First-principles data

Compound & Space group & Theory & Formation energy [eV/atom] & observed \\
\hline
CsMn3CuAs3 & Pmm2 & r2SCAN meta-GGA & -0.5 & - \\
Cs2RuO3 & P-62c & r2SCAN meta-GGA & -1.4 & - \\
NaMgVO4 & Pc & r2SCAN meta-GGA & -2.6 & - \\
Na2GeSi & C2/c & r2SCAN meta-GGA & -0.1 & - \\
Al3PS3 & Pmn21 & r2SCAN+rVV10 & -1.1 & - \\
beta-Fe2O(PO4) & I41/amd & HSE06 hybrid DFT & -2.1 & - \\
Ba2InTaO6 & P4/mmm & r2SCAN+rVV10 & -3.0 & - \\
Ni3I2O12 & P2 & r2SCAN meta-GGA & -0.5 & - \\
Cs2Pd & P63/mmc & DFT (PBE) & 0.1 & - \\
anti-Ruddlesden–Popper Ba4As2O & - & HSE06 hybrid DFT & -1.6 & - \\
La2CrO2Br4 & P-1 & r2SCAN+U & -2.5 & - \\
gamma-TiCu & - & r2SCAN meta-GGA & -0.1 & formation enthalpy = -0.0995 eV/atom (powder, high-temperature calorimetry) \\
Cs2SnI6 & Fm-3m & r2SCAN meta-GGA & -1.1 & - \\
ZrOsIr4 & P4/mmm & r2SCAN meta-GGA & -0.5 & - \\
rhombohedral YOCl & - & r2SCAN meta-GGA & -3.4 & YOCl (P4/nmm): formation enthalpy = -1005 kJ/mol (powder, 298 K, solution calorimetry in 4 N HCl) \\
MnBeGe & P4/nmm & r2SCAN meta-GGA & 0.0 & - \\
KPtAs & P21/c & r2SCAN meta-GGA & -0.6 & - \\
Lu3InO6 & C2/m & HSE06 hybrid DFT & -3.1 & - \\
ThV6Sn6 & P6/mmm & r2SCAN+rVV10 & -0.3 & - \\
Ba3Mn4Ni2P6 & I4/mmm & r2SCAN meta-GGA & -1.0 & - \\
Li5GaSe4 & I-42m & HSE06 hybrid DFT & -1.2 & - \\
K2CuSb & Cmcm & r2SCAN meta-GGA & -0.4 & - \\
HfNiGe & Pnma & r2SCAN meta-GGA & -0.8 & - \\
K2CrCl4 & Pbam & DFT (PBE) & -1.5 & K2CrCl4 (phase not stated): formation enthalpy = -303.6 kcal/mol \\
ThNi4Pt & Cmmm & r2SCAN meta-GGA & -0.5 & - \\
MgB2O4 & C2/c & r2SCAN+rVV10 & -2.7 & - \\
RaSrSnO4 & C2/m & r2SCAN meta-GGA & -2.5 & - \\
LuPt4Al & I4/mmm & r2SCAN meta-GGA & -1.2 & - \\
Pd9In & P4/mmm & DFT (PBE) & -0.2 & Pd0.9In0.1 (alloy, Fm-3m): formation enthalpy = -22.61 kJ/mol (320 K, liquid-tin solution calorimetry) \\
Mn2NiBe & P4/mmm & r2SCAN+rVV10 & -0.2 & - \\
WNi2Os & Pmmn & r2SCAN meta-GGA & 0.0 & - \\
Li3B5O9 & C2 & r2SCAN meta-GGA & -2.5 & - \\